We ran r²SCAN on a neutral Mg-on-Sn antisite in MgPt6Sn in P4/mmm (32-atom cell, from the pure elements) and found that its formation energy E_f is -0.87 eV.
We ran GGA-PBEsol on hexagonal ErH₃O₃ in P6₃/m, no. 176 (remark: not the ground state) and found that its cell volume per atom is 8.3 A^3/atom. Experiment gives it a volume of 8.50 Å³/atom (diffraction).
When the point defect Cr_V (site 3 of 3) in monoclinic Ba₂V₃O₉ in P2₁, no. 4 (1 in 6) is calculated with HSE, the calculated largest energy gap near the Fermi level is 2.621 eV, the calculated occupied-unoccupied gap is 2.621 eV and the total magnetic moment per cell is 3 Bohr magnetons.
We ran SCAN+rVV10 on BaInBi4 in F-43m and found that its E_f is -0.31 eV per atom.
We ran MS-B86bl on tetragonal La₂Ni₂Sn in P4/mbm, no. 127 and found that its near-Fermi-level density of states (DOS, window half-width ≈ 0.4 eV) is 0.717 states/eV per atom.
We ran r²SCAN on tetragonal TiNb₂Si₂ in P4/mbm, no. 127 and found that its near-Fermi-level density of states (DOS, window half-width ≈ 0.4 eV) is 0.331 states/eV per atom.
When a (11-20) film of Hf3TiP4 (about 7 Å thick) is calculated with r²SCAN, the near-Fermi-level density of states (DOS, window half-width ≈ 0.2 eV) is 0.572 states/eV per atom.
When W3VS7Te in P3m1 is calculated with optPBE-vdW, the near-Fermi-level density of states (DOS, window half-width ≈ 0.4 eV) is 0.184 states/eV per atom, the spin polarization near the Fermi level is -28.45 % and the largest atomic spin magnetic moment is 0.707 Bohr magnetons.
When the (100) tetragonal LaCuIrGe₂ surface in I-4m2, no. 119 (4.2 Å film) is calculated with r²SCAN, the electron work function is 3.81 eV.
We ran MACE-MPA-0 (machine-learned potential) on Sr3CaS4 in P4/mmm and found that its elastic constant C44 is 28.49 GPa, its VRH Poisson's ratio is 0.226, its polycrystalline P-wave velocity is 5.384 km s⁻¹, its shear sound speed (polycrystalline) is 3.206 km s⁻¹ and its elastic Debye temperature θ_D is 353.2 K.
When monoclinic Sn₂PtS₄Se₂ in Cm, no. 8 is calculated with rev-vdW-DF2 (remark: doubtful: it includes the strain energy of another functional's geometry), the E_f is -0.40 eV per atom.
We ran GGA-PBEsol on Pt6Ir4AlCo in Amm2 (remark: not the ground state) and found that its magnetic moment is 0.21 Bohr magnetons per atom.
When the point defect Hf_Zr in hexagonal Sc₂ZrS₃ in P6₃/mmc, no. 194 (1 in 6) is calculated with HSE (remark: doubtful: the cells may differ in a second way, such as a distortion that only some of them made, so their differences needn't come from the stated change), the substitutional energy is 0.42 eV.
We ran HSE on N substituting for O (site 4 of 4) in MgZn3O4 in Pm (12.5% N) and found that its calculated occupied-unoccupied gap is 1.054 eV, its total magnetic moment per cell is 1 Bohr magnetons and its largest atomic spin magnetic moment is 0.518 Bohr magnetons.
When Hf substituting for Ti in anatase TiO2 in I41/amd (under -1% of biaxial strain in the (001) plane, 1 in 10) is calculated with GGA-PBEsol, the lattice parameter along the a axis is 3.736 Å, the unit-cell edge length c is 9.904 Å, the mean distance between the dopant and its 6 nearest neighbours is 2.036 Å and the relative change in mean atomic volume is 1.913 %.
We ran HSE on the (010) monoclinic Ga₄AlAsSb₄ surface in Cm, no. 8 (8.5 Å film) and found that its calculated VBM–CBM gap is 1.29 eV.